Simulation summary

Ba1 O3 Ti1 [C222₁, No. 20]
functional: r²SCAN
remark: has imaginary modes; without LO-TO splitting
highest Γ-point phonon frequency: 790 cm-1
measured: Ba1 O3 Ti1 (P4mm): highest zone-centre phonon = 515 cm⁻¹ (single crystal, Raman)